First-principles data

r2SCAN meta-GGA predicts that BeCd2O3 [Imm2] (on the lattice of BeMg2O3) (remark: without LO-TO splitting) has a highest optical phonon frequency at Γ of 1049 cm^-1.
SG4 predicts that GaAl3P2Bi2 [R3m] (-1.5% biaxial strain in the (0001) plane) (remark: without LO-TO splitting) has a highest optical phonon frequency at Γ of 419 cm^-1.
vdW-DF gives TiRhP [F-43m] (remark: without LO-TO splitting) a highest optical phonon frequency at Γ of 267 cm^-1.
rev-vdW-DF2 gives SiSSe [Cmmm] (at 2 GPa) (remark: without LO-TO splitting) a highest optical phonon frequency at Γ of 576 cm^-1.
HSE06 hybrid DFT gives MoSi2-type Au2Al (+3% biaxial strain in the (110) plane, other dimensions held) (remark: without LO-TO splitting) a highest optical phonon frequency at Γ of 185 cm^-1.
DFT (PBEsol) gives MnAlF5 [Immm] (remark: without LO-TO splitting) a highest optical phonon frequency at Γ of 658 cm^-1.
DFT (PBEsol) gives ReAlPb [P4/nmm] (remark: without LO-TO splitting) a highest optical phonon frequency at Γ of 358 cm^-1.
PET-OMAD-S (machine-learned potential) gives In4GaP3Sb2 [R3m] (+0.8% biaxial strain in the (11-20) plane) (remark: without LO-TO splitting) a highest optical phonon frequency at Γ of 309 cm^-1.
rVV10 predicts that BaO [P63mc] (remark: without LO-TO splitting) has a highest optical phonon frequency at Γ of 356 cm^-1. When BaO (Fm-3m) is measured, the highest zone-centre phonon is 146 cm⁻¹ (infrared TO mode).
DFT (PBEsol) gives Zr4CoCu [Cmmm] (remark: without LO-TO splitting) a highest optical phonon frequency at Γ of 225 cm^-1.
HSE06 hybrid DFT predicts that K2NaBi [P63/mmc] (-1% biaxial strain in the (0001) plane) (remark: without LO-TO splitting) has a highest optical phonon frequency at Γ of 152 cm^-1.
DFT (PBEsol) gives YScGe2O7 [C2] (-2.4% biaxial strain in the (001) plane) (remark: without LO-TO splitting) a highest optical phonon frequency at Γ of 906 cm^-1.
HSE06 hybrid DFT gives TiO [P-62m] (remark: without LO-TO splitting) a highest optical phonon frequency at Γ of 605 cm^-1.
rev-vdW-DF2 gives GaPSiTe [P3m1] (remark: without LO-TO splitting) a highest optical phonon frequency at Γ of 427 cm^-1.
PET-OMat-S (machine-learned potential) gives MnP-type PtGe (-1.5% biaxial strain in the (001) plane) (remark: without LO-TO splitting) a highest optical phonon frequency at Γ of 243 cm^-1.
DFT (PBEsol) gives Al5C3N [P63mc] (-1.5% biaxial strain in the (10-10) plane) (remark: without LO-TO splitting) a highest optical phonon frequency at Γ of 898 cm^-1. In the lab, unstrained Al5C3N (P63mc) shows a highest zone-centre phonon of 855 cm⁻¹ (powder, Raman backscattering).